Comparing methods with experiment: volume

ScNi2 (Fd-3m)
- calculated, LDA: 12.69 Å³/atom
- calculated, PBEsol: 13.18 Å³/atom
- calculated, PBE: 13.77 Å³/atom
- calculated, r2SCAN: 13.38 Å³/atom
- calculated, HSE06: 13.46 Å³/atom
- lab: 13.72 Å³/atom (diffraction)
- lab: 13.84 Å³/atom (diffraction)

Hg3(PO4)Cl (P213)
- calculated, PBEsol: 16.12 Å³/atom
- calculated, r2SCAN: 16.16 Å³/atom
- calculated, PBE: 15.9 Å³/atom
- calculated, SevenNet-0+D3(BJ) (machine-learned potential): 16.4 Å³/atom
- lab: 15.83 Å³/atom (diffraction)

Rh2Al9 (P21/c)
- calculated, SevenNet-0 (machine-learned potential): 16.27 Å³/atom
- calculated, PBEsol: 15.92 Å³/atom
- calculated, r2SCAN: 15.95 Å³/atom
- lab: 16.11 Å³/atom (diffraction)

C11H8IN3O (P-1)
- calculated, r²SCAN+rVV10: 10.72 Å³/atom
- lab: 11.25 Å³/atom (173 K, diffraction)
- lab: 11.51 Å³/atom (298 K, diffraction)

NaCuHf2Se5 (Cmcm)
- calculated, MACE-MPA-0+D3(BJ) (machine-learned potential): 22.17 Å³/atom
- calculated, r2SCAN: 23.69 Å³/atom
- calculated, PBE: 24.36 Å³/atom
- calculated, HSE06: 24.08 Å³/atom
- calculated, r²SCAN+rVV10: 22.96 Å³/atom
- lab: 23.10 Å³/atom (diffraction)

Th2Ni17 (P63/mmc)
- calculated, r2SCAN: 12.53 Å³/atom
- lab: 13.00 Å³/atom (diffraction)

high-temperature cubic Ni3Sn
- calculated, revPBE: 13.35 Å³/atom
- calculated, PET-OMat-S (machine-learned potential): 12.98 Å³/atom
- calculated, SevenNet-l3i5 (machine-learned potential): 12.98 Å³/atom
- calculated, PBE: 13.08 Å³/atom
- calculated, PBEsol: 12.49 Å³/atom
- lab: 13.37 Å³/atom (diffraction)

Cs2SiF6 (Fm-3m)
- calculated, HSE06: 20.31 Å³/atom
- calculated, PBE: 20.68 Å³/atom
- calculated, PBEsol+D3: 18.03 Å³/atom
- calculated, SevenNet-l3i5 (machine-learned potential): 20.72 Å³/atom
- calculated, PBEsol: 19.16 Å³/atom
- lab: 19.52 Å³/atom (diffraction)

Ca3(PO4)2 (R-3m)
- calculated, r2SCAN: 11.39 Å³/atom
- calculated, PBEsol: 11.31 Å³/atom
- calculated, PBE: 11.77 Å³/atom
- calculated, HSE06: 11.48 Å³/atom
- calculated, LDA: 10.8 Å³/atom
- lab: 11.42 Å³/atom (diffraction)

C10H4N4S4 (P21/c)
- calculated, HSE06+D3: 13.45 Å³/atom
- calculated, r²SCAN+D3(BJ): 12.83 Å³/atom
- calculated, LDA: 11.41 Å³/atom
- calculated, r²SCAN+rVV10: 12.68 Å³/atom
- calculated, rVV10: 12.73 Å³/atom
- lab: 13.06 Å³/atom (291 K, diffraction)

C8H12CuN6O6 (P-1)
- calculated, r²SCAN+rVV10: 9.55 Å³/atom
- lab: 10.09 Å³/atom (123 K, diffraction)

ZnTe6O13 (R-3)
- calculated, r2SCAN: 14.37 Å³/atom
- lab: 14.03 Å³/atom (86 K, diffraction)